| crystal | symmetry | system | theory | remark | result | experimental value |
|---|---|---|---|---|---|---|
| W3Co2Al3 | P-62m | +1.2% biaxial strain in the (11-20) plane | MACE-MPA-0 (machine-learned potential) | - | strain energy 2.684 meV atom⁻¹; average in-plane stress (tensile positive) 2.571 GPa | - |
| IrLaSi2 | Cmcm, no. 63 | - | TM | doubtful: it includes the strain energy of another functional's geometry | formation energy from the elements -0.99 eV per atom | - |
| Cd2BaTl2Se4 | C2/m, no. 12 | - | MGGAC | - | effective mass of electrons 0.30 m₀ | - |
| FePbIn2Cl6 | R-3, no. 148 | -2.4% uniaxial strain along [11-20] | MS-B86bl | - | total magnetic moment per atom 0.40 Bohr magnetons per atom | - |
| NiTaB | Cmcm, no. 63 | at 8 GPa | optB88-vdW | - | N(E) within ~0.2 eV of EF 0.334 states/eV per atom | - |
| Pt3NiTe4 | Fmmm, no. 69 | - | WC | - | N(E) within ~0.2 eV of EF 0.334 states/eV per atom | - |
| Bi2BaO6 | P-31m, no. 162 | - | LDA (VWN) | - | computed direct band gap 1.544 eV | optical gap 1.93 eV (diffuse reflectance) |
| PbHgBeSe4 | Aem2, no. 39 | - | TM | - | computed band-gap energy 0.00 eV | - |
| Be2Cd3SSe4 | I-4m2 | - | PET-MAD-S 1.6 (machine-learned potential) | - | single-crystal elastic constant C44 26.49 GPa; Poisson's ratio νH in the Hill approximation 0.324; polycrystalline P-wave velocity 4.242 km s⁻¹; polycrystalline transverse sound velocity 2.166 km s⁻¹; Debye temperature from elastic constants 254.3 K | - |
| Mn2YbGe2 | I4/mmm, no. 139 | +1.6% biaxial strain in the (001) plane | PBEsol | not the ground state; 4f moments left out | N(E) within ~0.2 eV of EF 0.595 states/eV per atom; spin polarisation near the Fermi level -31.74 %; largest atomic spin magnetic moment 2.123 Bohr magnetons; strain energy 3.898 meV atom⁻¹; average in-plane stress (tensile positive) 2.581 GPa | unstrained Mn2YbGe2 (I4/mmm): ordered moment 3.03 μB (powder, for Mn, 10 K, neutron diffraction) |
| SbInO3 | Cm, no. 8 | - | DSH | doubtful: the result may have an error that comes from the set-up or the analysis | lowest photon energy hν with α ≥ 10 μm⁻¹ 6.535 eV; reflectivity at 589 nm 9.302 %; real part of the complex refractive index at 589 nm 1.878; real part of the complex refractive index at 193 nm 2.687; extinction coefficient at 193 nm 0.028 | - |
| SrCaSnP2 | Cmc21 | - | AM05 | - | computed direct band gap 0.693 eV | - |
| Ni2La2O7 | Fd-3m, no. 227 | - | r2SCAN | - | V/N 12.1 Å³ per atom | - |
| Ba6SSe3Te2 | C2/m, no. 12 | -0.8% biaxial strain in the (100) plane | HSE06 | - | computed direct band gap 2.538 eV; strain energy 1.528 meV atom⁻¹; average in-plane stress (tensile positive) -0.758 GPa | - |
| YMg2SbO6 | R3, no. 146 | - | SevenNet-0 (machine-learned potential) | - | formation energy from the elements -2.54 eV per atom | - |
| Ni4Y2MgSi3 | P-4m2, no. 115 | +1.5% biaxial strain in the (110) plane | HSE06 | - | N(E) within ~0.2 eV of EF 0.403 states/eV per atom | - |
| NbZrLaO6 | P-31c, no. 163 | - | TM | - | hole conductivity effective mass (directional harmonic mean) 1.965 m₀ | - |
| RuIr | Pmma | - | PBEsol | - | N(E) within ~0.2 eV of EF 0.903 states/eV per atom; mean magnitude of the group velocity on the Fermi surface 4.988 10⁵ m/s | - |
| MoOBrCl3 | P1, no. 1 | - | rev-vdW-DF2 | - | effective mass of electrons 1.41 m₀ | - |
| Al5Ag2Ti | I4/mmm, no. 139 | on the lattice of TiCo2Al5 | r2SCAN | - | N(E) within ~0.2 eV of EF 0.358 states/eV per atom; Hill shear modulus 87.81 GPa; aggregate Young's modulus Y (VRH) 232.4 GPa; single-crystal elastic constant C11 321.8 GPa; single-crystal elastic constant C12 135.1 GPa; single-crystal elastic constant C13 200.2 GPa | - |
| NbCuSe3 | R-3, no. 148 | - | LDA | - | V/N 19.3 Å³ per atom | - |
| LiHfRhGe | F-43m | - | PBEsol | - | Hill shear modulus 71.50 GPa; aggregate Young's modulus Y (VRH) 185.6 GPa; single-crystal elastic constant C11 207.7 GPa; single-crystal elastic constant C12 125.4 GPa; single-crystal elastic constant C44 103.5 GPa | - |
| β-InSe | - | - | rev-vdW-DF2 | - | V/N 30.1 Å³ per atom | - |
| Mg2SSe | Pmmn | - | MACE-MPA-0 (machine-learned potential) | - | V/N 19.3 Å³ per atom | - |
| MgGeO3 ilmenite | - | - | HSE06@PBE | - | computed band-gap energy 5.95 eV | MgGeO3 (Pbca): optical gap 5.68 eV (polycrystal, 295 K, diffuse reflectance) |
| Hf3Te2 | I4/mmm | +2.25% uniaxial strain along [100], other dimensions held | r2SCAN+D3(BJ) | - | ⟨dNN⟩ 2.947 Å; shortest center-to-vertex distance in the Te coordination polyhedron 2.933 Å; d_max from Te to its first coordination shell 3.004 Å | - |
| TiNBr | R-3m, no. 166 | - | rev-vdW-DF2 | - | V/N 16.2 Å³ per atom | TiNBr (Pmmn): volume 18.26 Å³/atom (diffraction) |
| K5AgO2Se | P4/mmm | on the lattice of K5AgO2Po | PBEsol | - | effective mass of electrons 0.49 m₀ | - |
| C20H17ClN2O4 | P1, no. 1 | at 4.5 GPa | HSE06+D3(BJ) | - | computed direct band gap 3.885 eV | - |
| Zr4C2AsO | R-3m, no. 166 | - | PBEsol | - | N(E) within ~0.2 eV of EF 0.407 states/eV per atom | - |
| MnIn3Cd2S8 | R-3m, no. 166 | - | PBEsol | - | total magnetic moment per atom 0.29 Bohr magnetons per atom | - |
| V3Ag2 | I4/mmm | - | HSE06 | - | N(E) within ~0.2 eV of EF 0.446 states/eV per atom | - |